B6P3AsSb2 (Cm), Se substituting for Sb (site 2 of 2), 1 in 12 by HSE06 → calculated largest eigenvalue gap in the neighborhood of the Fermi level 0.473 eV, calculated energy of the lowest unoccupied state relative to the highest occupied state 0.000 eV
ScSbSe2Te, As on the Te site (next to 3 Sb) in a sheet, 1 out of 6 by HSE06 → calculated largest eigenvalue gap in the neighborhood of the Fermi level 1.334 eV, calculated energy of the lowest unoccupied state relative to the highest occupied state 0.000 eV
rhombohedral Al4CdSb4S (R3m, no. 160) by r2SCAN → calculated largest eigenvalue gap in the neighborhood of the Fermi level 1.002 eV, calculated energy of the lowest unoccupied state relative to the highest occupied state 1.002 eV
tetragonal SrHfO3 (I4/mcm) by DSH → calculated largest eigenvalue gap in the neighborhood of the Fermi level 6.755 eV, calculated energy of the lowest unoccupied state relative to the highest occupied state 6.755 eV; vs measured: SrHfO3 (cubic perovskite, Pm-3m): band gap 6.1 eV
hexagonal VMo3Te8 (P-6m2, no. 187), neutral Te vacancy (site 3 of 4), periodic cell with 36 atoms by HSE06 → calculated largest eigenvalue gap in the neighborhood of the Fermi level 0.308 eV, calculated energy of the lowest unoccupied state relative to the highest occupied state 0.308 eV, total spin moment m_s of the cell 5 μB, largest on-site spin moment 1.505 μB
monoclinic Zn2SnCd2Te5 (Cm, no. 8), neutral Zn-on-Cd antisite, periodic cell with 30 atoms by HSE06 → calculated largest eigenvalue gap in the neighborhood of the Fermi level 1.460 eV, calculated energy of the lowest unoccupied state relative to the highest occupied state 1.460 eV
rhombohedral FeLa2LiO6 (R-3, no. 148), vanadium on the Fe site, 1 out of 4 by HISS (remark: not the ground state) → calculated largest eigenvalue gap in the neighborhood of the Fermi level 2.861 eV, calculated energy of the lowest unoccupied state relative to the highest occupied state 2.861 eV, total spin moment m_s of the cell 9 μB, largest on-site spin moment 2.852 μB
Sc4InGa3N8 (P3m1) by GW (G₀W₀@r2SCAN) → calculated largest eigenvalue gap in the neighborhood of the Fermi level 2.277 eV, calculated energy of the lowest unoccupied state relative to the highest occupied state 2.277 eV
monoclinic SnCdSiO5 (C2/c, no. 15), neutral Si-on-Sn antisite, periodic cell with 48 atoms by DD-RSH-CAM → calculated largest eigenvalue gap in the neighborhood of the Fermi level 5.744 eV, calculated energy of the lowest unoccupied state relative to the highest occupied state 5.744 eV
orthorhombic ZnSiO3 (Ibam, no. 72), Mn on the Si site, 1 out of 8 by HSE06 → calculated largest eigenvalue gap in the neighborhood of the Fermi level 3.185 eV, calculated energy of the lowest unoccupied state relative to the highest occupied state 3.185 eV, total spin moment m_s of the cell 3 μB, largest on-site spin moment 2.511 μB
1:2 ordered perovskite Ta2CaBa3O9, W on the Ta site, 1 out of 6 by HSE06 → calculated largest eigenvalue gap in the neighborhood of the Fermi level 3.136 eV, calculated energy of the lowest unoccupied state relative to the highest occupied state 1.381 eV, total spin moment m_s of the cell 1 μB, largest on-site spin moment 0.449 μB
monoclinic AlGa3Mg2O8 (C2/m, no. 12), neutral O vacancy (next to 2 Ga and 2 Mg), periodic cell with 28 atoms by DD-RSH-CAM → calculated largest eigenvalue gap in the neighborhood of the Fermi level 3.921 eV, calculated energy of the lowest unoccupied state relative to the highest occupied state 3.921 eV
ZrTi2O6 (C2), neutral O vacancy (site 2 of 3), 36-atom cell by DD-r2SCANH (remark: doubtful) → calculated largest eigenvalue gap in the neighborhood of the Fermi level 3.838 eV
trigonal AlGaTeSe (P3m1, no. 156) by HSE06+D3(BJ) → calculated largest eigenvalue gap in the neighborhood of the Fermi level 1.399 eV, calculated energy of the lowest unoccupied state relative to the highest occupied state 1.399 eV
triclinic Ta2Cu3Tl3S8 (P1, no. 1) by DD-RSH-CAM → calculated largest eigenvalue gap in the neighborhood of the Fermi level 3.163 eV, calculated energy of the lowest unoccupied state relative to the highest occupied state 3.163 eV
triclinic Ni2Ba6SiO7 (P1, no. 1), distant dopant pair by BEEF-vdW (remark: doubtful) → calculated largest eigenvalue gap in the neighborhood of the Fermi level 0.438 eV
monoclinic Al7P4As3 (Cm, no. 8), neutral Al vacancy (site 4 of 7), periodic cell with 42 atoms by HSE12s → calculated largest eigenvalue gap in the neighborhood of the Fermi level 1.012 eV, calculated energy of the lowest unoccupied state relative to the highest occupied state 0.608 eV, total spin moment m_s of the cell 3 μB, largest on-site spin moment 0.315 μB
rhombohedral Pb2KRbI6 (R3, no. 146), neutral K interstitial, periodic cell with 30 atoms by r2SCAN+rVV10 → calculated largest eigenvalue gap in the neighborhood of the Fermi level 2.391 eV, calculated energy of the lowest unoccupied state relative to the highest occupied state 0.000 eV
cubic Mg2Si (Fm-3m, no. 225), S on the Si site, 1 out of 16 by DD-r2SCANH → calculated largest eigenvalue gap in the neighborhood of the Fermi level 0.351 eV, total spin moment m_s of the cell 0.000 μB, largest on-site spin moment 0.000 μB; vs measured: undoped Mg2Si (antifluorite, Fm-3m): band gap 0.77 eV (0 K, indirect)
trigonal Ga4SrBaO8 (P-31m, no. 162) by HSE06 → calculated largest eigenvalue gap in the neighborhood of the Fermi level 4.584 eV, calculated energy of the lowest unoccupied state relative to the highest occupied state 4.584 eV
monoclinic Ge4SSe3 (P21, no. 4) by optB88-vdW → calculated largest eigenvalue gap in the neighborhood of the Fermi level 1.019 eV, calculated energy of the lowest unoccupied state relative to the highest occupied state 1.019 eV; vs measured: GeS0.25Se0.75 (alloy, Pnma): band gap 1.27 eV (nanostructure, diffuse reflectance)
hexagonal Zn2MgS3 (P63mc, no. 186), neutral Mg interstitial, periodic cell with 36 atoms by TASK (remark: doubtful) → calculated largest eigenvalue gap in the neighborhood of the Fermi level 1.833 eV
bridgmanite (MgSiO3) (Pnma, no. 62), Br on the O site (4-fold site), 1 out of 24 by HSE06 → calculated largest eigenvalue gap in the neighborhood of the Fermi level 5.530 eV, calculated energy of the lowest unoccupied state relative to the highest occupied state 0.623 eV, total spin moment m_s of the cell 1 μB, largest on-site spin moment 0.102 μB; vs measured: undoped MgSiO3 (enstatite, Pbca): band gap 8.8 eV (300 K, normal-incidence specular reflectance)
monoclinic Ga5In3N8 (Cm, no. 8) by DD-RSH-CAM → calculated largest eigenvalue gap in the neighborhood of the Fermi level 2.219 eV, calculated energy of the lowest unoccupied state relative to the highest occupied state 2.219 eV
tetragonal Pb5SSe3Te (I4mm, no. 107) by PBEsol → calculated largest eigenvalue gap in the neighborhood of the Fermi level 0.275 eV, calculated energy of the lowest unoccupied state relative to the highest occupied state 0.275 eV
Zn3STe2 (P63mc), neutral S-on-Te antisite (site 1 of 2), 36-atom cell by HSE06 → calculated largest eigenvalue gap in the neighborhood of the Fermi level 1.274 eV, calculated energy of the lowest unoccupied state relative to the highest occupied state 1.274 eV
In3Ga2N5 (R3m) by HISS → calculated largest eigenvalue gap in the neighborhood of the Fermi level 1.756 eV, calculated energy of the lowest unoccupied state relative to the highest occupied state 1.756 eV
trigonal SrH12O6Cl2 (P321, no. 150), Se on the Cl site, 1 out of 4 by TASK → calculated largest eigenvalue gap in the neighborhood of the Fermi level 4.700 eV, calculated energy of the lowest unoccupied state relative to the highest occupied state 1.658 eV
tetragonal Ac2MgO4 (I4/mmm, no. 139), neutral Mg vacancy, periodic cell with 35 atoms by PBE0-1/3 → calculated largest eigenvalue gap in the neighborhood of the Fermi level 2.682 eV, calculated energy of the lowest unoccupied state relative to the highest occupied state 0.000 eV, total spin moment m_s of the cell 2 μB, largest on-site spin moment 0.406 μB
ScAlN2 (Pm), neutral Al vacancy (site 4 of 4), 32-atom cell by r2SCAN+D3(BJ) → calculated largest eigenvalue gap in the neighborhood of the Fermi level 1.517 eV, calculated energy of the lowest unoccupied state relative to the highest occupied state 0.065 eV
orthorhombic SrN6 (Fddd, no. 70), O on the N site (3-fold site), 1 out of 36 by HSE06 (remark: doubtful: the cell isn't fully relaxed) → calculated largest eigenvalue gap in the neighborhood of the Fermi level 3.079 eV, calculated energy of the lowest unoccupied state relative to the highest occupied state 3.079 eV, total spin moment m_s of the cell 1 μB, largest on-site spin moment 0.205 μB
Ga3AlSb4 (Pm), In substituting for Al, 1 in 4 by evGW@r2SCAN → calculated largest eigenvalue gap in the neighborhood of the Fermi level 0.725 eV, calculated energy of the lowest unoccupied state relative to the highest occupied state 0.725 eV